DFT results

Formula	Symmetry	Functional	Result	measured
LuOs3B2	P6/mmm	DFT-r2SCAN	unit-cell parameter a 5.499 Å; cell length c 3.017 Å	a = 5.456, c = 3.064 Å (polycrystal, powder XRD)
W-Mo compound W₂Mo	I4/mmm	PET-OMat-S (machine-learned potential)	formation energy 0.0 eV/atom	-